| Crystal | Symmetry | Case | measured | Theory | Remark | Result |
|---|---|---|---|---|---|---|
| rhombohedral Ti2Si3C5 | R3m | on the lattice of Nb2Si3C5 | - | PBEsol | - | average distance from each atom to its closest neighbor 1.949 angstrom; average distance from the Ti site to its 4 nearest neighbors 2.026 angstrom |
| tetragonal CdTi | P4/nmm | on the lattice of TiAg | - | r²SCAN | - | density of states N(E) averaged over approximately E_F ± 0.2 eV 0.754 states/eV per atom |
| rhombohedral HfNiO3 | R-3 | spins alternating (10-10) planes | - | PBE | - | theoretical density 8.278 g cm⁻³; average distance from each atom to its closest neighbor 2.046 angstrom |
| cubic Co2Hf | Fd-3m | - | formation enthalpy -118.2 kJ/mol (298 K, direct synthesis calorimetry) | PET-OMat-S (machine-learned potential) | - | formation enthalpy -0.4 eV per atom |
| hexagonal NiMg2 | - | -1.2% biaxial strain in the (11-20) plane | unstrained NiMg2 (P6222): volume 17.25 Å³/atom (diffraction) | PBE | - | volume 17 Å³/atom |
| monoclinic GaAl2N3 | Pm | - | - | PBE | doubtful: it includes the strain energy of another functional's geometry | formation enthalpy -1.1 eV per atom |
| W4SSe7 | P3m1 | +2.4% biaxial strain in the (0001) plane | - | rev-vdW-DF2 | - | CBM effective mass 0.46 m0 |
| sylvite (KCl) | - | - | band gap 8.5 eV (NaCl structure, approximate value) | GW (G0W0@PBE) | - | calculated energy gap 8.0 eV |